Calculated properties

| formula | symmetry | system | lab value | theory | remark | result |
|---|---|---|---|---|---|---|
| vanadium monosulfide (VS) | No. 194 | (010) facet | - | r²SCAN | on (010), next to V | DFT-r2SCAN energy of side-by-side H2 dissociation products -0.59 eV |
| K5LiIn2NHS5 | No. 1 | - | - | r2SCAN+rVV10 | - | average volume per atom 25 Å³ per atom |
| TiRu3O8 | No. 71 | - | - | r²SCAN | the magnetic order is undecided | total magnetic moment per atom 0.0 μB per atom |
| K2NaSrCaY3Mn4O16 | No. 1 | - | - | r²SCAN | the magnetic order is undecided | total magnetic moment per atom 0.4 μB per atom |
| Ta4GeC2Sb2 | No. 194 | - | - | r²SCAN | - | average volume per atom 17 Å³ per atom |
| LiNbO3-type nickel(II) titanate | - | - | NiTiO3 (R-3): saturation moment per atom = 0.446 μB (in a saturating field, 1.5 K, pulsed-field magnetisation) | HSE | - | total magnetic moment per atom 0.0 μB per atom |
| ScTi3Ni3Pt9 | No. 12 | - | - | r²SCAN | - | calculated band-gap energy 0.0 eV |
| LaZn3AlTi3O12 | No. 148 | - | - | r²SCAN | - | calculated density 5.50 g/cm³; ΔE vs. competing phases 307 meV/atom; cohesive energy of the solid 5.60 eV/atom |